How well do first-principles methods describe U2Pt2In (P42/mnm)?

Lattice constant a: calculated: DFT (PBEsol) 7.394 Å | experiment: 7.695 Å (tetragonal Zr3Al2-type, single crystal, x-ray diffraction)
Band gap: calculated: r2SCAN meta-GGA 0.00 eV; DFT (PBEsol) 0.00 eV; DFT-LDA 0.00 eV; GAM 0.00 eV | experiment: 0 eV (metallic, no gap)
Lattice constant c: calculated: DFT (PBEsol) 7.495 Å | experiment: 7.368 Å (tetragonal Zr3Al2-type, single crystal, x-ray diffraction)